First-principles data

crystal & space group & case & method & result & observed \\
\hline
CaZrO$_{3}$ (calcium zirconium oxide) & #167 & lattice parameters set to SrZrO$_{3}$ values & v2-sregTM & theoretical E$_{g}$^dir 3.844 eV & - \\
RbAs4N3O6 & P6/mmm & - & rev-vdW-DF2 & theoretical E$_{g}$^dir 3.158 eV & - \\
ordered MgZr$_{0.5}$Ti$_{0.5}$O$_{3}$ & #146 & +3% (11$\bar{2}$0) biaxial strain, out-of-plane dimension fixed & DFT-LDA & theoretical E$_{g}$^dir 3.556 eV & - \\
AlLuB$_{2}$O$_{6}$ & #148 & - & PBEsol+SOC & theoretical E$_{g}$^dir 5.718 eV & - \\
CO$_{2}$ (carbon dioxide) & #136 & P = 1.5 GPa & PBEsol+D3 & theoretical E$_{g}$^dir 7.192 eV & - \\
Bi$_{2}$SO$_{5}$ & #8 & P = 5 GPa & r2SCAN meta-GGA & theoretical E$_{g}$^dir 3.294 eV & - \\
Rb3Ag3As2 & R-3m & on the lattice of K3Ag3As2 & PBE0@PBE & theoretical E$_{g}$^dir 2.492 eV & - \\
cubic KTO & - & - & HSEsol & theoretical E$_{g}$^dir 4.064 eV & smallest direct gap 4.15 eV (295 K, spectroscopic ellipsometry) \\
Rb2CdGeTe4 & I-42m & - & DFT (PBEsol) & theoretical E$_{g}$^dir 0.730 eV & - \\
Ba$_{2}$SiSe$_{2}$S$_{2}$ & #11 & - & HSE06 hybrid DFT & theoretical E$_{g}$^dir 3.522 eV & - \\
Pb$_{4}$GeSTe$_{4}$ & #107 & - & HISS & theoretical E$_{g}$^dir 1.099 eV & - \\
AgScSe$_{2}$ & #164 & +2.25% (10$\bar{1}$0) biaxial strain, out-of-plane dimension fixed & HSE06 hybrid DFT & theoretical E$_{g}$^dir 2.418 eV; hole effective mass m$_{h}$* harmonically averaged over directions 0.317 m0; strain energy per atom 9.217 meV/atom; mean in-plane stress σ$_{∥}$ (positive = tensile) 2.921 GPa & - \\